DFT results

Calculations on TcNbO6 [R3, rhombohedral] with r2SCAN+rVV10 yield a volume of 13 Å³ per atom. With PBEsol, we obtain for Rh4RuSr2B4 [Fmmm, orthorhombic] a volume of 14 Å³ per atom. With r2SCAN, we obtain for Ni2LaH4 [Cmmm, orthorhombic] a volume of 11 Å³ per atom. With r2SCAN, we obtain for In6S7 [P21/m] a volume of 23 Å³ per atom. Experiment gives In6S7 (P21/m) a volume of 22.86 Å³/atom (diffraction). Calculations on GaRbSi2Te6 [P1, triclinic] with r2SCAN+rVV10 yield a volume of 34 Å³ per atom. Calculations on Cu3SbTe4 [I-42m] with r2SCAN yield a volume of 28 Å³ per atom. Calculations on ordered K0.5Li0.5F [Pnma, orthorhombic] with r2SCAN yield a volume of 14 Å³ per atom. Calculations on lanthanum scandate [Imma, orthorhombic] with r2SCAN yield a volume of 13 Å³ per atom. As measured, LaScO3 (Pnma) has a volume of 13.31 Å³/atom (diffraction). Calculations on rubidium hexachlorostannate [Fm-3m, cubic] with r2SCAN+rVV10 yield a volume of 28 Å³ per atom. In the lab, Rb2SnCl6 (Fm-3m) shows a volume of 28.94 Å³/atom (diffraction). With r2SCAN, we obtain for TlCsCO3 [P3m1, trigonal] a volume of 21 Å³ per atom. Calculations on RuTc2Ta2Zr [Cmmm, orthorhombic] with r2SCAN yield a volume of 16 Å³ per atom. With r2SCAN, we obtain for CaAuAl [Pnma] a volume of 21 Å³ per atom. Calculations on GaSc2Li [Fm-3m, cubic] with r2SCAN yield a volume of 19 Å³ per atom. With PBEsol, we obtain for Al2Cu4Ni [R-3m, rhombohedral] a volume of 12 Å³ per atom. With r2SCAN+rVV10, we obtain for PdThN [P4/nmm] a volume of 19 Å³ per atom. Calculations on Be2Li3I7 [C2, monoclinic] with r2SCAN+rVV10 yield a volume of 32 Å³ per atom. With r2SCAN+rVV10, we obtain for ZnBN [R-3m, rhombohedral] a volume of 12 Å³ per atom. Calculations on Rh3W2Ta3Si4 [Pm, monoclinic] with r2SCAN yield a volume of 15 Å³ per atom. Calculations on Tc2TiGe [Fm-3m, cubic] with r2SCAN yield a volume of 14 Å³ per atom. Calculations on Zr2CuSi4 [Cmcm] with r2SCAN yield a volume of 16 Å³ per atom. Calculations on Ti3ZnN2 [P-3m1, trigonal] with r2SCAN yield a volume of 12 Å³ per atom. Calculations on yttrium sesquichloride [C2/m, monoclinic] with r2SCAN+rVV10 yield a volume of 26 Å³ per atom. With r2SCAN, we obtain for Co2LaGe2 [I4/mmm, tetragonal] a volume of 17 Å³ per atom. Calculations on KHf2N3 [I4/mmm] with HSE06 yield a volume of 15 Å³ per atom. Calculations on AuSbI2Br2 [C2, monoclinic] with r2SCAN yield a volume of 40 Å³ per atom. With r2SCAN+rVV10, we obtain for CsK2OI [P63/mmc] a volume of 32 Å³ per atom. Calculations on CuAgCs2I4 [P-4m2, tetragonal] with r2SCAN+rVV10 yield a volume of 38 Å³ per atom. Calculations on PdCa4As2 [Cmmm, orthorhombic] with r2SCAN+rVV10 yield a volume of 30 Å³ per atom. Calculations on bismuth antimonide [Fm-3m, cubic] with r2SCAN+rVV10 yield a volume of 32 Å³ per atom. Calculations on alpha-sodium disulfide with r2SCAN yield a volume of 22 Å³ per atom. In the lab, Na2S2 (R-3m) shows a volume of 26.23 Å³/atom (diffraction). Calculations on MgCrHf2N4 [I-4m2] with r2SCAN yield a volume of 11 Å³ per atom. With r2SCAN+rVV10, we obtain for RbAgSe4 [P212121] a volume of 28 Å³ per atom. In experiments on RbAgSe4 (P212121), the volume is 29.03 Å³/atom (diffraction).